Simulation summary

Within PBE+D4, a 2D form of Bi3SbTe6 is found to have an electron affinity of 4.34 eV.

Within PBE+D3(BJ), a 2D form of Bi2Sb2Se3S3 [Cm, No. 8] (2L) (remark: doubtful) is found to have an electron affinity of 5.29 eV.

Within LDA, the ZrSiO4(110) surface [I41/amd, No. 141] (9.3 Å thick film) is found to have an electron affinity of 3.81 eV.

Within optB88-vdW, the Y4InN5(010) surface [Immm, No. 71] (4.8 Å thick film) is found to have an electron affinity of 2.36 eV.

A 2D form of WTe2 was studied in HSEsol, where its electron affinity equals 3.56 eV.

The (11-20) surface of CuInSe2 [P3m1] (4.1 Å film) was studied in GGA-PBEsol, where its electron affinity equals 4.03 eV. As measured, CuInSe2 (I-42d) has an electron affinity of 4.58 eV.

Within PW91, the Hf2N2O(101) surface [I4/mmm, No. 139] (7.4 Å thick film) is found to have an electron affinity of 2.47 eV.

Within GGA-PBE, the tetragonal ZrO2(100) surface (3.6 Å thick film) is found to have an electron affinity of 2.67 eV. As measured, ZrO2 (phase not stated) has an electron affinity of 2.07 eV.

Within HSE06@PBE, a sheet of WSe2 is found to have an electron affinity of 3.06 eV.

the Pb7S6Se(100) surface [C2/m, No. 12] (8.6 Å thick film) was studied in LDA, where its electron affinity equals 4.37 eV.

The (010) surface of SnSiO4 [Cmmm] (6.4 Å film) was studied in HSE06@PBE, where its electron affinity equals 5.54 eV.

Within r²SCAN, the MgZnSSe(11-20) surface [R3m, No. 160] (10.0 Å thick film) is found to have an electron affinity of 3.27 eV.

Within PBE0@PBE, the (001) surface of beta-TaNO [P21/c] (7.7 Å film) is found to have an electron affinity of 4.18 eV.

the CdSnO3(100) surface [C2/m, No. 12] (17.4 Å thick film) was studied in PBE+D3, where its electron affinity equals 6.08 eV.

the zincblende ZnSe(110) surface (11.9 Å thick film) was studied in GGA-PBE, where its electron affinity equals 3.77 eV. In the lab, the (110) surface of ZnSe (F-43m) shows an electron affinity of 4.12 eV ((110) face, photoemission ionisation energy minus band gap).

Within r²SCAN, a sheet of In2TeSe is found to have an electron affinity of 3.76 eV.